Au3Li (Pm-3m) was studied in r²SCAN (remark: without LO-TO splitting), where its highest-frequency Γ mode without LO–TO splitting equals 282 1/cm.
Within r²SCAN, Sr2CdSb2 (Cmc2_1) (remark: without LO-TO splitting) is found to have a highest-frequency Γ mode without LO–TO splitting of 153 1/cm.
hexagonal MoP (shear strain of +4.5% between the [0001] and [11-20] directions) was studied in PET-MAD-S 1.6 (machine-learned potential) (remark: without LO-TO splitting), where its highest-frequency Γ mode without LO–TO splitting equals 400 1/cm. When unstrained MoP (P-6m2) is measured, the highest zone-centre phonon is 409 cm⁻¹ (single crystal, Raman at room temperature).
Ge7Si9 (R3m) was studied in GGA-PBEsol (remark: without LO-TO splitting), where its highest-frequency Γ mode without LO–TO splitting equals 487 1/cm.
Within r2SCAN+D3(BJ), TaNbBi2O10 (Amm2) (remark: without LO-TO splitting) is found to have a highest-frequency Γ mode without LO–TO splitting of 916 1/cm.
WTaAl2 (Cmmm) was studied in GGA-PBEsol (remark: without LO-TO splitting), where its highest-frequency Γ mode without LO–TO splitting equals 358 1/cm.
ScSeF (C2/m) (+2.25% equibiaxial strain in (001)) was studied in MACE-MPA-0+D3(BJ) (machine-learned potential) (remark: without LO-TO splitting), where its highest-frequency Γ mode without LO–TO splitting equals 337 1/cm.
Within GGA-PBEsol, Sn4SiGe3 (Cm) (under uniaxial strain of +1% in the [001] direction) (remark: without LO-TO splitting) is found to have a highest-frequency Γ mode without LO–TO splitting of 349 1/cm.
In3AlSb2As2 (R3m) (-1.2% equibiaxial strain in (0001)) was studied in MACE-MPA-0 (machine-learned potential) (remark: without LO-TO splitting), where its highest-frequency Γ mode without LO–TO splitting equals 312 1/cm.
Within GGA-PBEsol, NbW3MoC5 (P3m1) (remark: without LO-TO splitting) is found to have a highest-frequency Γ mode without LO–TO splitting of 738 1/cm.
Within MACE-MPA-0 (machine-learned potential), InGa3P2As2 (R3m) (remark: without LO-TO splitting) is found to have a highest-frequency Γ mode without LO–TO splitting of 343 1/cm.
SnNbGe2 (Pmc2_1) was studied in HSE (remark: without LO-TO splitting), where its highest-frequency Γ mode without LO–TO splitting equals 272 1/cm.
NaFePb2O6 (R3) was studied in MACE-MPA-0 (machine-learned potential) (remark: without LO-TO splitting), where its highest-frequency Γ mode without LO–TO splitting equals 562 1/cm.
Within SevenNet-0 (machine-learned potential), AlCu (P6/mmm) (under uniaxial strain of +1.2% in the [1-100] direction) (remark: without LO-TO splitting) is found to have a highest-frequency Γ mode without LO–TO splitting of 352 1/cm.
Within r²SCAN, NaPVO4 (I-4) (on the lattice of NaBVO4) (remark: without LO-TO splitting) is found to have a highest-frequency Γ mode without LO–TO splitting of 1082 1/cm.
Hf4C3O (Cmmm) was studied in PET-OMAD-S (machine-learned potential) (remark: without LO-TO splitting), where its highest-frequency Γ mode without LO–TO splitting equals 666 1/cm.
Ta2O5 (Pmmn) (under uniaxial strain of +3% in the [010] direction) was studied in GGA-PBEsol (remark: without LO-TO splitting), where its highest-frequency Γ mode without LO–TO splitting equals 943 1/cm.
YZr2Ni (P4mm) was studied in HSE (remark: without LO-TO splitting), where its highest-frequency Γ mode without LO–TO splitting equals 207 1/cm.
TiSe2Cl2 (P-1) (using the ZrSe2Cl2 cell parameters) was studied in rVV10 (remark: without LO-TO splitting), where its highest-frequency Γ mode without LO–TO splitting equals 318 1/cm.
Al3InAs4 (P-43m) was studied in GGA-PBEsol (remark: without LO-TO splitting), where its highest-frequency Γ mode without LO–TO splitting equals 360 1/cm.
Within PET-OMat-S (machine-learned potential), MoCoRh5Ge (Pmmm) (remark: without LO-TO splitting) is found to have a highest-frequency Γ mode without LO–TO splitting of 240 1/cm.
Within PET-OMat-S+D3(BJ) (machine-learned potential), ZrS3 (P2_1/m) (under uniaxial strain of -2% in the [100] direction) (remark: without LO-TO splitting) is found to have a highest-frequency Γ mode without LO–TO splitting of 523 1/cm. Experiment gives unstrained ZrS3 (ZrSe3 type, P21/m) a highest zone-centre phonon of 530 cm⁻¹ (Ag mode, S-S pair stretch, Raman).
Within BEEF-vdW, Ni3In2Bi (P-6m2) (remark: without LO-TO splitting) is found to have a highest-frequency Γ mode without LO–TO splitting of 203 1/cm.
Within PET-OMAD-S (machine-learned potential), Ba2CaWO6 (I4/m) (remark: without LO-TO splitting) is found to have a highest-frequency Γ mode without LO–TO splitting of 805 1/cm. Experimentally, it has a highest zone-centre phonon of 834 cm⁻¹ (powder, Raman).
SrCaAsCl (R3m) was studied in GGA-PBEsol (remark: without LO-TO splitting), where its highest-frequency Γ mode without LO–TO splitting equals 207 1/cm.
Within GGA-PBEsol, Fr2KBiH2F4 (I4/mmm) (remark: without LO-TO splitting) is found to have a highest-frequency Γ mode without LO–TO splitting of 1231 1/cm.
ScPd2AgGa2 (P-3m1) was studied in PET-OMat-S (machine-learned potential) (remark: without LO-TO splitting), where its highest-frequency Γ mode without LO–TO splitting equals 225 1/cm.
Ti2P2TeSe (Imm2) was studied in PET-OMat-S (machine-learned potential) (remark: without LO-TO splitting), where its highest-frequency Γ mode without LO–TO splitting equals 327 1/cm.
CsAuC2 (P4/mmm) was studied in rev-vdW-DF2 (remark: without LO-TO splitting), where its highest-frequency Γ mode without LO–TO splitting equals 1968 1/cm. Experiment gives CsAuC2 (P4/mmm) a highest zone-centre phonon of 1993 cm⁻¹ (powder, Raman).
Within GGA-PBEsol, La2GaGe (Fm-3m) (remark: without LO-TO splitting) is found to have a highest-frequency Γ mode without LO–TO splitting of 141 1/cm.
PbSe2 (I4/mcm) was studied in GGA-PBEsol (remark: without LO-TO splitting), where its highest-frequency Γ mode without LO–TO splitting equals 259 1/cm.
Within GGA-PBEsol, TaNi2Cu (I4/mmm) (remark: without LO-TO splitting) is found to have a highest-frequency Γ mode without LO–TO splitting of 238 1/cm.